Thermal expansion at 300 K, by material and method

BaTi4O9 (Pmmn): calculated: r²SCAN 8.1 10⁻⁶/K; r2SCAN, quasi-harmonic to first order 8 10⁻⁶/K | experiment: 9.4 10⁻⁶/K (ceramic, 298 K); 8.3 10⁻⁶/K (ceramic, substrate, typical value); 9.1 10⁻⁶/K (ceramic)
pyrochlore Lu2Sn2O7: calculated: r²SCAN 9.2 10⁻⁶/K; r2SCAN, quasi-harmonic to first order 9.2 10⁻⁶/K | experiment: 8.97 10⁻⁶/K (powder, 298 to 1273 K, high-temperature X-ray diffraction)
chalcopyrite CdGeP2: calculated: r²SCAN 5.449 10⁻⁶/K; GGA-PBEsol 4.958 10⁻⁶/K; PET-OMAD-S (machine-learned potential) 5.131 10⁻⁶/K; r2SCAN, quasi-harmonic to first order 6 10⁻⁶/K | experiment: 3.2 10⁻⁶/K (300 K)
TaN (P-62m): calculated: a learned potential, quasi-harmonic to first order, on a structure that the potential relaxed and DFT didn't 3.8 10⁻⁶/K | experiment: 3.2 10⁻⁶/K (ε, hexagonal)